SbScSe₃ in R3m, no. 160; HSE06 with spin-orbit coupling where it matters, at 300 K; density-of-states mass of the electrons in HSE06: 0.68 mₑ
Bi₂MgTe₄ in R3̄m, no. 166, temperature: 300, bands: hse06, doping: 19; Boltzmann transport with scattering in proportion to the density of states (r2SCAN's bands fitted to HSE06's, with spin-orbit coupling); Seebeck coefficient with 10¹⁹ electrons per cm³ at 300 K, with scattering in proportion to the density of states: -22 μV/K; Seebeck coefficient with 10¹⁹ holes per cm³ at 300 K, with scattering in proportion to the density of states: 29 μV/K
CeHf2GeO8 in I-42m; HSE06; volume: 11.6 Å³/atom
ordered MgGe₀.₅Si₀.₅As₂ in I4̄, no. 82; r2SCAN+rVV10; density: 3.92 g/cm³; energy above competing phases: 6 meV/atom; cohesive energy: 3.47 eV/atom
CNTi₂ in P4/mmm, no. 123; r²SCAN; shear modulus: 214 GPa; Young's modulus: 513 GPa; vs experiment: CNTi2 (alloy, Fm-3m): Young's modulus 430 GPa (sound velocity)
AlCuTe₂Zr₅ in Cmc2₁, no. 36; r2SCAN+rVV10; energy of formation: -0.64 eV/atom
BiSb₃Zn₂ in P2₁/c, no. 14; AMSET without the carriers' screening of phonons (r2SCAN's bands fitted to HSE06's, with spin-orbit coupling); Seebeck coefficient with 10¹⁹ electrons per cm³ at 900 K by AMSET: -372 μV/K; rate at which polar phonons scatter electrons in the pure crystal at 900 K: 33.9 per ps; share of polar phonons in the pure crystal's scattering of electrons at 900 K: 82 %; conductivity with 10¹⁹ electrons per cm³ at 900 K by AMSET: 106 S/cm
Cu₂O₃Pd₂ in I4₁/amd, no. 141, temperature: 300; r2SCAN+U; lattice thermal conductivity in its best direction at 300 K by the Boltzmann equation in r2SCAN+U: 17.00 W/(m K); mean lattice thermal conductivity with one isotope of each element at 300 K by the Boltzmann equation in r2SCAN+U: 16.85 W/(m K); share of the heat-carrying phonons' scattering that is by four-phonon collisions at 300 K by the Boltzmann equation in r2SCAN+U: 17.4 %; free path beyond which half of the heat is carried at 300 K by the Boltzmann equation in r2SCAN+U: 50.7 nm; lattice thermal conductivity along a at 300 K by the Boltzmann equation in r2SCAN+U: 17.00 W/(m K); lattice thermal conductivity along b at 300 K by the Boltzmann equation in r2SCAN+U: 17.00 W/(m K)
CaFe₂Na₃O₁₂P₃ in P1̄, no. 2; HSE06, on the structure from r2SCAN+U, of the electrons alone, at long wavelengths; birefringence: 0.029; refractive index: 1.655
BiLa₃O₄ in P4/mmm, no. 123; r2SCAN, for the best-conducting or the mean polarisation; energy of the lowest plasmon for the best-conducting or the mean polarisation: 2.16 eV
Cu₂HgTe₄Ti in P4̄2m, no. 111, temperature: 600, bands: hse06, carriers: holes, doping: 19; phonons at Γ and the response to a field (r2SCAN); static permittivity, as AMSET was given it: 10.7; polar phonon's effective energy: 11 meV
F₅MoNTl₃ in P1, no. 1; r2SCANh; theoretical least direct gap: 2.62 eV; density: 7.14 g/cm³; energy above competing phases: 19 meV/atom
Ag₃Al₃Zn₅ in P3m1, no. 156; r2SCAN, from the Fermi surface; mean plasma frequency: 6.94 eV
BaGe₄Ir₄Th in P4/mmm, no. 123; r²SCAN; net moment: 0.00 μB/atom
HfGeO4 in I41/a; HSE06; theoretical least direct gap: 6.40 eV; theoretical band gap with spin-orbit coupling: 6.24 eV
N₃NiV₂ in P6₃/mcm, no. 193; r²SCAN; energy of formation: -0.73 eV/atom
BClF₆ in Amm2, no. 38; r2SCAN+rVV10; net moment: 0.00 μB/atom
MnO₄TiV in P4₁22, no. 91; r2SCAN+U with independent particles and r2SCAN+U's gap; electronic permittivity by independent particles: 7.16; absorption coefficient at 589 nm: 1.24 per μm; limiting solar efficiency of a film 30 nm thick: 13.3 %
AsSb₂Ta₅ in I4/mcm, no. 140; r2SCAN, intrinsic part, bands filled at 300 K; spin Hall conductivity in r2SCAN: -450 ħ/e S/cm; spin Hall conductivity in r2SCAN with the spin along its own flow: 327 ħ/e S/cm
Cu₂Pd₄S in P4/mmm, no. 123; r²SCAN; bulk modulus: 158 GPa
O₂Sc₂Se in P3̄m1, no. 164, temperature: 300; r2SCAN+rVV10; lattice thermal conductivity along c at 300 K by the Boltzmann equation in r2SCAN: 12.00 W/(m K)
B₄NiO₇ in Cmcm, no. 63, temperature: 300; Boltzmann equation in PET-OMat, on a structure that the potential relaxed and DFT didn't; share of the lattice thermal conductivity that is tunnelling between modes at 300 K by the Boltzmann equation in a learned potential: 2.34 %; share of the heat-carrying phonons' scattering that is by four-phonon collisions at 300 K by the Boltzmann equation in a learned potential: 2.1 %; free path beyond which half of the heat is carried at 300 K by the Boltzmann equation in a learned potential: 101.3 nm; lattice thermal conductivity along a at 300 K by the Boltzmann equation in a learned potential: 25.59 W/(m K); lattice thermal conductivity along b at 300 K by the Boltzmann equation in a learned potential: 26.12 W/(m K); lattice thermal conductivity along c at 300 K by the Boltzmann equation in a learned potential: 27.34 W/(m K)
As₄Mo₃S₆Se₂Si₄ in Cm, no. 8; r²SCAN; electronic permittivity: 9.54; lowest optical vibration: 64 cm⁻¹; highest vibration at Γ, with the longitudinal shift: 523 cm⁻¹; largest principal refractive index: 3.40; mean Born charge of Mo: -2.40 e
GeMoO₆Sr₂ in P4/mmm, no. 123; r2SCAN+rVV10; bulk modulus: 188 GPa